{"compound": "A-type yttrium(III) oxide", "space_group": "P-3m1", "method": "PBE", "computed energy gap [eV]": 4.24, "expt.": "Y2O3 (Ia-3): band gap = 5.6 eV (approximate value)"}
{"compound": "monoclinic CaLuAl4Ge4", "space_group": "P2/m", "system": "keeping the SrLuAl4Ge4 lattice", "method": "PW91", "computed energy gap [eV]": 0.00}
{"compound": "vacancy-ordered double perovskite cesium hexachloroplumbate(IV)", "space_group": "Fm-3m", "system": "at 6 GPa", "method": "PW91", "cell volume per atom [Å^3/atom]": 26.3, "expt.": "Cs2PbCl6 (Fm-3m) at ambient pressure: volume = 31.57 Å³/atom (diffraction)"}
{"compound": "trigonal hafnium ditelluride", "space_group": "P-3m1", "method": "PBE+D3(BJ)", "(ρλ)_ab [10⁻¹⁶ Ω m²]": 25.55, "ρλ along the c-axis [10⁻¹⁶ Ω m²]": 77.31}
{"compound": "In2GaAlO6", "space_group": "R3", "method": "PBE", "θ_D from the mean sound velocity [K]": 526.6}
{"compound": "monoclinic Sc3GaAl2N6", "space_group": "Cm", "system": "keeping the Sc3InAl2N6 lattice", "method": "r²SCAN", "mean distance to the closest neighbouring atom [Å]": 1.976, "average distance from the Ga site to its 4 nearest neighbors [Å]": 2.046}
{"compound": "hexagonal LaH2F", "space_group": "P6/mmm", "system": "+2% strain applied along the [11-20] axis", "method": "PBE", "orientationally averaged electronic relative permittivity ε_r,∞": 3.832}
{"compound": "Pd3Te", "space_group": "Fm-3m", "method": "PW91", "cell volume per atom [Å^3/atom]": 17.3}
{"compound": "orthorhombic barium monosilicide", "space_group": "Cmcm", "system": "at 1.5 GPa", "method": "SevenNet-l3i5 (machine-learned potential)", "cell volume per atom [Å^3/atom]": 30.4, "expt.": "BaSi (Cmcm) at ambient pressure: volume = 30.97 Å³/atom (diffraction)"}
{"compound": "chromium(III) oxychloride", "system": "isolated sheet", "method": "PBEsol", "ionization potential (IP) [eV]": 5.53}
{"compound": "LiAuF6", "space_group": "R-3", "system": "-1.6% biaxial strain in the (0001) plane", "method": "r²SCAN", "computed E_g^dir [eV]": 2.677}
{"compound": "trigonal InGa3Al2P6", "space_group": "P3m1", "method": "WC", "cell volume per atom [Å^3/atom]": 21.5}